First-principles data

Mn$_{2}$Hg$_{2}$N [Cmmm] by LDA (remark: doubtful: it includes the strain energy of another functional's geometry) => formation enthalpy 0.69 eV/atom
monoclinic WO3 [P21/c] by PBEsol (remark: doubtful) => directional harmonic mean hole mass ⟨1/m$_{h}$*⟩⁻¹ 1.844 m₀
PdTe2 [P-3m1] by r2SCAN+rVV10 (remark: doubtful) => Fermi velocity averaged over the Fermi surface 6.377 10⁵ m/s
CdI2-type SnSe$_{2}$, (0001)-plane biaxial strain: +2%, cell clamped out of plane by LDA => lowest optical-branch frequency at the BZ center (negative for an imaginary mode) 126.9 cm⁻¹
SnSe2O6 [Pa-3], -1.5% uniaxial strain along [001] by HSE06@PBE => calculated VBM–CBM gap 4.72 eV
Co7PtPd6 [P4/mmm], at 8 GPa by MACE-MPA-0 (machine-learned potential) => average volume per atom 12.9 Å³ per atom
ZnHg$_{5}$S$_{5}$Se [P2] by LDA => formation enthalpy -0.36 eV/atom
TiZrMg$_{4}$O$_{8}$ [C2/m], under uniaxial strain of +3% in the [001] direction by MACE-MPA-0+D3(BJ) (machine-learned potential) => strain energy 7.252 meV atom⁻¹, tension-positive uniaxial stress 6.704 GPa
C [Fd-3m], +3% biaxial strain in the (001) plane by AIREBO (force field) => average volume per atom 5.9 Å³ per atom [experimental value: unstrained C (Fd-3m): volume 5.67 Å³/atom (293 K, diffraction)]
h-BN [P63/mmc], at 4.5 GPa by r2SCAN+rVV10 => average volume per atom 8.2 Å³ per atom [experimental value: BN (P63/mmc) at ambient pressure: volume 9.04 Å³/atom (diffraction)]
MnCoFe6 [Pmm2], at 4 GPa by PBEsol => maximum first-shell Mn–neighbour separation r$_{max}$ 2.441 angstrom, ΔV/V -1.210 %
AlGaInSb$_{3}$ [P3m1] by SevenNet-0 (machine-learned potential) => lowest optical-branch frequency at the BZ center (negative for an imaginary mode) 36.35 cm⁻¹
Mn$_{3}$Fe$_{5}$ [Im$\bar{3}$m] by MEAM (force field) => lowest optical-branch frequency at the BZ center (negative for an imaginary mode) 99.74 cm⁻¹
NbTaO$_{5}$ [Pmm2], uniaxial strain ∥ [001]: -3%, transverse dimensions constant by PBE => directional harmonic mean hole mass ⟨1/m$_{h}$*⟩⁻¹ 2.003 m₀, strain energy 14.47 meV atom⁻¹, tension-positive uniaxial stress -12.04 GPa
Mo$_{2}$S$_{3}$Se [P2$_{1}$/m], under uniaxial strain of +1% in the [010] direction by PBE+D3(BJ) => maximum first-shell Se–neighbour separation r$_{max}$ 2.525 angstrom, avg. transverse strain ε$_{T}$ -0.186 %
elpasolite LaLiCs$_{2}$I$_{6}$ by RPBE => bulk modulus B$_{0}$ 11 GPa
MoP [I41md] by PET-MAD-S 1.6 (machine-learned potential) => G$_{VRH}$ 110.7 GPa, E$_{VRH}$ 278.8 GPa, elastic stiffness coefficient c$_{11}$ 343.9 GPa, elastic stiffness coefficient c$_{12}$ 133.0 GPa, elastic stiffness coefficient c$_{13}$ 126.6 GPa, elastic stiffness coefficient c$_{33}$ 285.8 GPa
In3P2As [P3m1] by PBE0 => calculated min. direct gap 1.836 eV
TiHfN$_{2}$ [R3m] by PBE (remark: doubtful: it includes the strain energy of another functional's geometry) => formation enthalpy -1.37 eV/atom
Rb2O6IBr [R3m], +0.5% biaxial strain in the (10-10) plane by LDA => average volume per atom 16.8 Å³ per atom
NbTaP$_{2}$ [Imm2], under uniaxial strain of +1.5% in the [010] direction by r²SCAN => maximum first-shell P–neighbour separation r$_{max}$ 2.548 angstrom, avg. transverse strain ε$_{T}$ -0.474 %
Ba$_{2}$PCl [R$\bar{3}$m], under uniaxial strain of -0.8% in the [11$\bar{2}$0] direction by WC => calculated min. direct gap 1.001 eV
Al$_{10}$MoW [P312], under uniaxial strain of +0.5% in the [1$\bar{1}$00] direction by PBE => calculated VBM–CBM gap 0.00 eV
Ni-diopside (NiCaSi$_{2}$O$_{6}$), under uniaxial strain of -1% in the [001] direction by MACE-MPA-0 (machine-learned potential) => strain energy 0.581 meV atom⁻¹, tension-positive uniaxial stress -1.637 GPa
Pd6GeSi5 [P4mm] by r²SCAN (remark: doubtful: it includes the strain energy of another functional's geometry) => formation enthalpy -0.43 eV/atom
Hf$_{4}$SSe$_{7}$ [Cm] by PBE (remark: doubtful: it includes the strain energy of another functional's geometry) => formation enthalpy -1.35 eV/atom
moissanite-6H (SiC), relaxed from P63mc by PW91 (remark: doubtful: it includes the strain energy of another functional's geometry) => relative energy vs. the Cm polymorph -629.2 meV atom⁻¹
Pd by revPBE => elastic stiffness coefficient c$_{44}$ 61.64 GPa, ν$_{VRH}$ 0.386, longitudinal acoustic velocity (polycrystalline average) 4.233 km s⁻¹, polycrystalline transverse sound velocity 1.821 km s⁻¹, elastic Debye temperature θ$_{D}$ 245.5 K [experimental value: C44 71.7 GPa (single crystal, 300 K, adiabatic), Poisson's ratio 0.39 (fcc, 298 K, annealed), longitudinal speed of sound 4.57 km/s (ultrasonic), transverse speed of sound 1932 m/s (polycrystal, 293 K), Debye temperature 275 K (fcc, calorimetric, approximate)]
Ga5Al3Se8 [P3m1] by PBE+D2 => average electron effective mass 0.48 m₀
WSeTe [Cm], -1.6% (001) biaxial strain by rVV10 => length of lattice vector a 27.85 angstrom, unit-cell edge length b 3.416 angstrom, length of lattice vector c 6.033 angstrom, mass density 9.225 g/cm3, average distance from each atom to its closest neighbor 2.635 angstrom, distance from tellurium to the closest atom in its first coordination shell 2.737 angstrom
NbW2MoSe8 [Pmm2], -3.6% uniaxial strain along [001], other dimensions held by rev-vdW-DF2 (remark: doubtful: the average over energy may be far from the value at the Fermi level itself, and can even change the other way) => density of states within about 0.4 eV of the Fermi energy 0.283 states/eV per atom
CsCl-type ZnY, -2% (111) biaxial strain by PBEsol => length of lattice vector a 3.488 angstrom, mass density 6.043 g/cm3, average distance from each atom to its closest neighbor 2.998 angstrom, distance from zinc to the closest atom in its first coordination shell 2.998 angstrom, maximum first-shell Zn–neighbour separation r$_{max}$ 3.086 angstrom, strain component in the direction normal to (111) 1.230 % [experimental value: unstrained ZnY (Pm-3m): a = 3.56 Å (diffraction)]